Task: estimate the optB88-vdW result for KPdS6Br (space group P312) (remark: doubtful: it relaxed to a cell whose proportions differ from the given one's by over 8%).
Answer: heat of formation 0.10 eV per atom

Task: estimate the DD-PBE0 result for B-V2O5 (space group C2/c) (+4.5% shear strain between [001] and [010]).
Answer: calculated min. direct gap 2.571 eV
Experiment gives unstrained V2O5 (Pmmn) a smallest direct gap of 2.3 eV (powder, diffuse reflectance).

Q: What does HSE give for AgSr2LiO4 (space group P4/mmm) (under uniaxial strain of +1.5% in the [001] direction)?
A: The unit-cell edge length a is 5.692 Å, the c-axis lattice parameter is 3.451 Å, the ρ is 5.258 g/cm3, the mean nearest-neighbor separation is 2.160 Å, the minimum first-shell coordination distance d_min of Li is 2.036 Å and the maximum distance from Li to its first-shell neighbors is 2.036 Å.

Q: What does GGA-PBEsol give for Nb2TaSb3 (space group I41md)?
A: The softest optical mode frequency at q = 0 (negative if unstable) is 42.80 cm-1.

Q: What does HSE give for WNi6Zn (space group P4/mmm) (+1% biaxial strain in the (001) plane)?
A: The calculated bandgap is 0.00 eV.

Q: What does PET-MAD-S 1.6 (machine-learned potential) give for Ga2BNSb2 (space group Imm2) (remark: without LO-TO splitting)?
A: The highest phonon wavenumber at q = 0 (without LO–TO splitting) is 861 cm-1.

Q: What does SevenNet-0 (machine-learned potential) give for NbAsP (space group C2/m) ([001]–[010] shear strain: +3.6%) (remark: without LO-TO splitting)?
A: The highest phonon wavenumber at q = 0 (without LO–TO splitting) is 288 cm-1.

Task: estimate the SCAN0 result for MgHgS2 (space group I-42d).
Answer: calculated bandgap 3.08 eV

Task: estimate the DD-r2SCANH result for cubic ZnO2 ((001) in-plane biaxial strain of -3%).
Answer: calculated bandgap 5.72 eV
In the lab, ZnO2 (Pa-3) shows a band gap of 4.6 eV (nanostructure, optical absorption).

Task: estimate the DFT-LDA result for RbMg4SbBi2 (space group P4/mmm).
Answer: Debye temperature ΘD from the average sound velocity 173.4 K

Task: estimate the GGA-PBEsol result for LiKTe (space group P4/nmm).
Answer: heat of formation -1.07 eV per atom

Q: What does HSE give for Sn8AuAgIr2 (space group I4/mmm) ([001]–[100] shear strain: +2.25%)?
A: The DOS within ~0.4 eV of EF is 0.358 states/eV per atom, the energy relative to the unstrained structure is 0.946 meV/atom and the σ_shear is 0.572 GPa.

Q: What does HSE give for ZnS (space group R3m) (remark: without LO-TO splitting)?
A: The highest phonon wavenumber at q = 0 (without LO–TO splitting) is 339 cm-1.
In the lab, ZnS (F-43m) shows a highest zone-centre phonon of 277 cm⁻¹ (Raman scattering at room temperature).

Q: What does PET-OMat-S (machine-learned potential) give for ZnCd4Se2Te3 (space group Imm2)?
A: The heat of formation is -0.52 eV per atom.

Q: What does r2SCAN+rVV10 give for Sr4Te2Br3Cl (space group Cm)?
A: The average volume per atom is 34.2 Å3/atom.

Q: What does HSE give for SnHgK2Se4 (space group I-42m)?
A: The average volume per atom is 29.6 Å3/atom.
In experiments on it, the volume is 28.27 Å³/atom (diffraction).